With HSEsol, we obtain for rhombohedral copper aluminum tin oxide (CuAlSn2O6) in R3, No. 146 a mean atomic volume of 10.6 Å³ per atom.

With optB88-vdW, we obtain for HfS2 in R-3m a mean atomic volume of 22.3 Å³ per atom.

With mBEEF, we obtain for cubic Zr-V-Cr compound ZrVCr4 in F-43m, No. 216 a mean atomic volume of 13.3 Å³ per atom.

With PET-MAD-S 1.6 (machine-learned potential), we obtain for trigonal sodium iridium sulfide (NaIrS2) in P-3m1, No. 164 a mean atomic volume of 17.9 Å³ per atom.

When unstrained AuAl2 (Fm-3m) is measured, the volume is 18.00 Å³/atom (diffraction). With EAM (force field), we obtain for fluorite-type AuAl2 ((111)-plane biaxial strain: -1%) a mean atomic volume of 20.2 Å³ per atom.

With r²SCAN+SOC, we obtain for Pb3ZnS4 in P4/mmm a mean atomic volume of 24.6 Å³ per atom.

Calculations on orthorhombic Ga3Al2P3Sb2 in Imm2, No. 44 with r2SCAN meta-GGA yield a mean atomic volume of 23.5 Å³ per atom.

With r²SCAN+D3(BJ), we obtain for Cu2ScAlCl8 in C2 a mean atomic volume of 24.4 Å³ per atom.

With PET-OMAD-S (machine-learned potential), we obtain for tetragonal PbGeP2 in I-42d, No. 122 a mean atomic volume of 23.5 Å³ per atom.

Calculations on CdMg2OTe2 in C222 with DFT (PBEsol) yield a mean atomic volume of 22.4 Å³ per atom.

Calculations on rhombohedral Cd4HgS2Se3 in R3m, No. 160 with r²SCAN+rVV10 yield a mean atomic volume of 27.1 Å³ per atom.

With vdW-DF, we obtain for tetragonal titanium indium nitride (TiIn4N5) in I-4m2, No. 119 a mean atomic volume of 16.3 Å³ per atom.

Calculations on rhombohedral Hg4S3Se in R3m, No. 160 with PET-OMAD-S (machine-learned potential) yield a mean atomic volume of 26.2 Å³ per atom.

With HSE06 hybrid DFT, we obtain for tetragonal Al-Hf-Ti compound AlHf2Ti in P4/mmm, No. 123 a mean atomic volume of 19.5 Å³ per atom.

Calculations on trigonal GeSi2 in P-3m1, No. 164 with Tersoff (force field) yield a mean atomic volume of 20.8 Å³ per atom.

Measurements on Si3N4 (P63/m) find a volume of 10.39 Å³/atom (200 K, diffraction). Calculations on beta-Si3N4 in P63/m with r²SCAN+D4 yield a mean atomic volume of 10.3 Å³ per atom.